{"formula": "Pt6TiSi2", "sg": "P-6", "case": "-3% biaxial strain in the (0001) plane, other dimensions held", "xc": "r²SCAN", "⟨dNN⟩ [Å]": 2.442, "minimum first-shell coordination distance d_min of Ti [Å]": 2.430, "longest Ti–neighbour distance in the first coordination sphere [Å]": 2.680}
{"formula": "NaLaAlTaO6", "sg": "F-43m", "xc": "CHGNet 0.3.0 (machine-learned potential)", "remark": "without LO-TO splitting", "highest optical phonon frequency at Γ [cm-1]": 930}
{"formula": "cubic perovskite lead(II) zirconate", "case": "at 4 GPa", "xc": "GGA-PBEsol", "atomic volume [Å^3/atom]": 13.8, "experiment": "PbZrO3 (Pbam) at ambient pressure: volume 14.25 Å³/atom (300 K, diffraction)"}
{"formula": "GeSiCSn", "sg": "P-4m2", "xc": "PET-OMat-S (machine-learned potential)", "formation energy from the elements [eV per atom]": 0.49}